{"formula": "NbMnFeAl", "sg": "F-43m", "xc": "DFT-r2SCAN", "largest atomic magnetic moment [μB]": 3.42, "saturation magnetisation μ_0M_s [T]": 1.00, "absolute spin polarisation at the Fermi level [%]": 39, "magnetic energy difference ΔE = E_other − EFM (lowest-energy other order) [meV per magnetic atom]": 87}
{"formula": "FeSnAs", "sg": "P-3m1", "xc": "r2SCAN+rVV10", "largest atomic magnetic moment [μB]": 2.82, "absolute spin polarisation at the Fermi level [%]": 19}
{"formula": "SmScFe2Si2", "sg": "P4/nmm", "xc": "DFT-r2SCAN", "remark": "4f moments left out", "largest atomic magnetic moment [μB]": 2.60, "saturation magnetisation μ_0M_s [T]": 0.50, "absolute spin polarisation at the Fermi level [%]": 3, "magnetic energy difference ΔE = E_other − EFM (lowest-energy other order) [meV per magnetic atom]": 10}
{"formula": "Cr3OsO6F2", "sg": "P2", "xc": "r2SCAN+rVV10", "largest atomic magnetic moment [μB]": 2.33, "saturation magnetisation μ_0M_s [T]": 0.58, "magnetic energy difference ΔE = E_other − EFM (lowest-energy other order) [meV per magnetic atom]": -127}
{"formula": "IrMoO6", "sg": "R-3", "xc": "r2SCAN+U", "largest atomic magnetic moment [μB]": 0.57, "saturation magnetisation μ_0M_s [T]": 0.00, "absolute spin polarisation at the Fermi level [%]": 0.00, "magnetic energy difference ΔE = E_other − EFM (lowest-energy other order) [meV per magnetic atom]": -59}
{"formula": "NbCo2", "sg": "I4/mmm", "xc": "r2SCAN+rVV10", "largest atomic magnetic moment [μB]": 1.69, "saturation magnetisation μ_0M_s [T]": 0.00, "absolute spin polarisation at the Fermi level [%]": 0.00, "magnetic energy difference ΔE = E_other − EFM (lowest-energy other order) [meV per magnetic atom]": -8}
{"formula": "Sr2FeAuS4", "sg": "Pccm", "xc": "DFT-r2SCAN", "largest atomic magnetic moment [μB]": 3.43, "saturation magnetisation μ_0M_s [T]": 0.00, "absolute spin polarisation at the Fermi level [%]": 0.00, "magnetic energy difference ΔE = E_other − EFM (lowest-energy other order) [meV per magnetic atom]": -256}
{"formula": "NbV5Zn2", "sg": "P-4m2", "xc": "DFT-r2SCAN", "remark": "the magnetic order is undecided", "largest atomic magnetic moment [μB]": 1.31, "saturation magnetisation μ_0M_s [T]": 0.00, "absolute spin polarisation at the Fermi level [%]": 0.00, "magnetic energy difference ΔE = E_other − EFM (lowest-energy other order) [meV per magnetic atom]": -29}
{"formula": "Ni2Pd3H", "sg": "I4/mmm", "xc": "DFT-r2SCAN", "largest atomic magnetic moment [μB]": 0.87, "saturation magnetisation μ_0M_s [T]": 0.40, "absolute spin polarisation at the Fermi level [%]": 79, "magnetic energy difference ΔE = E_other − EFM (lowest-energy other order) [meV per magnetic atom]": 15}
{"formula": "Ce3EuErN5", "sg": "P21/m", "xc": "DFT-r2SCAN", "remark": "4f moments left out; the magnetic order is undecided", "largest atomic magnetic moment [μB]": 6.52, "saturation magnetisation μ_0M_s [T]": 0.62, "absolute spin polarisation at the Fermi level [%]": 76, "magnetic energy difference ΔE = E_other − EFM (lowest-energy other order) [meV per magnetic atom]": 0.0}
{"formula": "Mn2CuGa", "sg": "I4/mmm", "xc": "DFT-r2SCAN", "largest atomic magnetic moment [μB]": 3.72, "saturation magnetisation μ_0M_s [T]": 0.00, "absolute spin polarisation at the Fermi level [%]": 0.00, "magnetic energy difference ΔE = E_other − EFM (lowest-energy other order) [meV per magnetic atom]": -7}
{"formula": "RuO3", "sg": "R-3c", "xc": "DFT-r2SCAN", "remark": "the magnetic order is undecided", "largest atomic magnetic moment [μB]": 0.58, "saturation magnetisation μ_0M_s [T]": 0.00, "absolute spin polarisation at the Fermi level [%]": 0.00, "magnetic energy difference ΔE = E_other − EFM (lowest-energy other order) [meV per magnetic atom]": -1.3}
{"formula": "MgCu2-type ScFe2", "xc": "DFT-r2SCAN", "largest atomic magnetic moment [μB]": 2.46, "saturation magnetisation μ_0M_s [T]": 0.89, "absolute spin polarisation at the Fermi level [%]": 30, "magnetic energy difference ΔE = E_other − EFM (lowest-energy other order) [meV per magnetic atom]": 151, "measured": "ScFe2 (P63/mmc): net moment = 0.773 μB/atom (at 4 K, from magnetisation isotherms, on a powder)"}
{"formula": "Ca4NiO5", "sg": "C2/m", "xc": "r2SCAN+U", "remark": "the magnetic order is undecided", "largest atomic magnetic moment [μB]": 1.72, "saturation magnetisation μ_0M_s [T]": 0.18, "magnetic energy difference ΔE = E_other − EFM (lowest-energy other order) [meV per magnetic atom]": 0.0}
{"formula": "Mo2SiO7", "sg": "P2", "xc": "r2SCAN+rVV10", "remark": "the magnetic order is undecided", "largest atomic magnetic moment [μB]": 0.46, "saturation magnetisation μ_0M_s [T]": 0.04, "absolute spin polarisation at the Fermi level [%]": 20, "magnetic energy difference ΔE = E_other − EFM (lowest-energy other order) [meV per magnetic atom]": 0.0}
{"formula": "Fe3CoB2", "sg": "Fmm2", "xc": "r2SCAN+rVV10", "largest atomic magnetic moment [μB]": 2.54, "saturation magnetisation μ_0M_s [T]": 1.82, "absolute spin polarisation at the Fermi level [%]": 59, "magnetic energy difference ΔE = E_other − EFM (lowest-energy other order) [meV per magnetic atom]": 132}